DFT results

HSE gives MgSe (magnesium selenide) in R3m (+3% strain applied along the [1-100] axis) a calculated direct gap E_g,dir of 3.511 eV. Experiment gives unstrained MgSe (zincblende, F-43m) a band gap of 4.0 eV. HSE12s gives Sr4ZnTl in P4/mmm a calculated electronic band gap of 0.00 eV. AM05 gives ordered TiSe0.5S0.5 in Imma a volume per atom of 17.1 Å³/atom. rev-vdW-DF2 predicts that Br (bromine) in Fmmm (at 2 gigapascals) has a volume per atom of 29.2 Å³/atom. In the lab, Br (Cmce) at ambient pressure shows a volume of 32.25 Å³/atom (80 K, diffraction).